Crystal & Symmetry & System & Theory & Remark & Mean atomic volume [Å^3/atom] & measured \\
\hline
Cu3Zn2O5 & R-3m & - & DFT (PBEsol) & - & 9 & - \\
In3GaP4 & P3m1 & +2% uniaxial strain along [1-100] & GFN1-xTB (tight binding) & - & 26 & - \\
Ag2 Cu3 In1 Sn2 & Pm & pressure: 1.5 GPa & DFT (PBE) & - & 18 & - \\
Bi2 Sb2 Se1 Te5 & Cm & - & PBE+D3(BJ) & - & 31 & - \\
Cd2 Mg1 S3 & P3m1 & - & DFT (PBEsol) & - & 24 & - \\
Ge1 Si2 & I-4m2 & +1% strain applied along the [001] axis & DFT (PBE) & - & 22 & - \\
yttrium tantalate & Cmmm & - & MACE-MPA-0 (machine-learned potential) & - & 14 & YTaO4 (P2/c): volume = 12.22 Å³/atom (diffraction) \\
Ge2 Ir3 Ni1 Si2 & Pm & - & DFT (PBE) & - & 15 & - \\
Au1 O2 P1 & R-3m & - & DFT-LDA & - & 13 & - \\
GaBNP & P-6m2 & - & PBE+D3(BJ) & - & 15 & - \\
orthorhombic indium monosulfide & - & - & DFT (PBE) & doubtful: it relaxed to a cell whose proportions differ from the given one's by over 8% & 26 & volume = 23.29 Å³/atom (diffraction) \\
Ti3GeO8 & Pm & - & r2SCAN meta-GGA & - & 15 & - \\
aluminium telluride & P-3m1 & - & DFT-LDA & - & 26 & - \\
Bi1 In2 Ni6 Sb1 & Pmm2 & -1% (100) biaxial strain & DFT (PBEsol) & - & 15 & - \\
Fe1 Ni1 Si4 & P4/mmm & - & PET-OMat-S (machine-learned potential) & - & 13 & - \\
Si3C & P3m1 & - & MACE-MPA-0 (machine-learned potential) & - & 15 & - \\